DFT results

Li₂CeBr₄Cl₂ (C2/m) by HSE06 hybrid DFT -> computed E_g^dir 2.64 eV
RbTlBi2S4 (P2/m) by G0W0 with spin-orbit coupling -> computed energy band gap 1.0 eV
Li₄(BH₄)Cl₃ (P6₃mc) by r2SCAN meta-GGA -> calculated density 1.43 g/cm3, cohesion energy 3.35 eV atom⁻¹
Rh₂CuH₃ (P-3m1) by linear response in PBEsol -> EPC constant λ 0.36
LiN3 (P6/mmm) by PBEsol, harmonic -> lowest zone-centre optic phonon wavenumber calculated with PBEsol (negative when imaginary) 32 1/cm, highest zone-centre vibrational frequency in PBEsol neglecting LO–TO splitting 2117 1/cm, lowest phonon frequency at cell-doubling q-points (PBEsol, negative if imaginary) -42 1/cm, PBEsol minimum phonon frequency ω_min (negative if imaginary, otherwise set to 0) -42 1/cm, upper edge of the PBEsol phonon spectrum 2117 1/cm [experiment: LiN3 (C2/m): highest zone-centre phonon = 2092 cm⁻¹ (infrared-active asymmetric azide stretch)]
NaGaH4 (Cmcm) by G0W0 from r2SCAN (with r2SCAN's spin-orbit coupling added) -> computed lowest direct G₀W₀ quasiparticle gap including SOC 8.05 eV, smallest vertical gap minus band gap by single-shot GW including spin-orbit effects 0.32 eV
Hg3TiMoO2F8 (Pc) by r2SCAN with independent particles and HSE06's gap, where absorption reaches 1 per μm -> photon energy at which the absorption coefficient reaches 1 μm⁻¹ 3.30 eV
CaPb₂Br₆ (P-62m) by r2SCAN meta-GGA -> computed energy band gap 2.8 eV
HgPt₂S₃ (I-4m2) by HSE06 hybrid DFT -> computed energy band gap 1.7 eV
NaBeF₃ (sodium trifluoroberyllate) (P-1) by r2SCAN+rVV10 -> computed energy band gap 8.0 eV
double perovskite Ba₂MgMoO₆ by a calculation of effective masses (r2SCAN on HSE06's structure, without spin-orbit coupling) -> average effective mass of holes 2.27 m0, DOS effective mass of electrons m_de 2.74 m0, electron effective mass in the lightest direction 1.19 m0, effective electron mass m_n* in the direction of largest mass 1.19 m0, vertical energy gap from the conduction band edge to the next band up 1.03 eV, valence-band DOS effective mass 7.62 m0
CsCuMgTe2 (P3m1) by HSE06 hybrid DFT -> computed E_g^dir 1.77 eV
marcasite-type iron diphosphide (Pnnm) by r2SCAN meta-GGA -> net spin moment 0.0 μ_B/atom
α-bismuth orthotantalate by HSE06 hybrid DFT -> computed E_g^dir 4.49 eV, computed SOC-corrected band gap 4.18 eV [experiment: BiTaO4 (P-1): band gap = 3.06 eV (powder, UV-vis diffuse reflectance)]
Ba₄CdGa (P4/mmm) by r2SCAN meta-GGA -> computed energy band gap 0.0 eV
LaZn₂Al₂ (I4/mmm) by phonons alone in PBEsol, at 300 K -> electronic mean free path ℓ at T = 300 K 13.6 nm
Pr₂Ru₃Rh₃B₄ (P6/mmm) by r2SCAN+rVV10 -> atomic volume 13 Å³/atom
Na₂HgTiO₄ (P2/c), temperature: 300 by Boltzmann equation in r2SCAN -> average lattice thermal conductivity at 300 K (r2SCAN) 2.86 W/(m·K)
BiAsO4 (I41/a) by HSE06 hybrid DFT -> atomic volume 13 Å³/atom [experiment: volume = 12.58 Å³/atom (diffraction)]
CsSb(BO₃)₂ (R-3c) by r2SCAN meta-GGA -> net spin moment 0.0 μ_B/atom
BaCeAl2O6 (P4/mmm) by r2SCAN meta-GGA -> net spin moment 0.0 μ_B/atom
ThCoP (Pnma) by r2SCAN, from the Fermi surface -> mean intraband plasma frequency 2.64 eV
Ca₅Ga₆As₂ (R-3m) by r2SCAN meta-GGA -> calculated density 4.35 g/cm3, decomposition energy (negative if stable) -9 meV per atom, cohesion energy 3.40 eV atom⁻¹, DOS at the Fermi level 0.07 per eV per atom
KAg₂PS₄ (I-42m) by r2SCAN+rVV10 -> computed E_g^dir 1.89 eV
C54 titanium digermanide by r2SCAN+rVV10 -> heat of formation -0.4 eV atom⁻¹
KBaAu₂Sb₂ (P-3m1) by r2SCAN+rVV10 -> atomic volume 31 Å³/atom
Pd₂Ga (Pnma) by DFT-LDA -> atomic volume 14 Å³/atom [experiment: volume = 14.54 Å³/atom (diffraction)]
Tl₂SnSb (P4/nmm) by r2SCAN meta-GGA -> calculated density 8.97 g/cm3, decomposition energy (negative if stable) 126 meV per atom, DOS at the Fermi level 0.61 per eV per atom
rhombohedral lithium metaniobate (R3c) by HSE06 hybrid DFT -> heat of formation -2.7 eV atom⁻¹ [experiment: formation enthalpy = -1365.2 kJ/mol (hexagonal, 298 K)]
Ac₂ZnGeO₆ (Fm-3m) by HSE06 hybrid DFT -> computed energy band gap 4.6 eV
CsB₃O₅ (caesium triborate) (P4₁) by r2SCAN meta-GGA -> calculated density 2.95 g/cm3, decomposition energy (negative if stable) 26 meV per atom, cohesion energy 6.28 eV atom⁻¹ [experiment: CsB3O5 (orthorhombic, P212121): density = 3.39 g/cm³ (single crystal)]
PdSe6Br2 (P-1) by HSE06 hybrid DFT -> computed E_g^dir 1.51 eV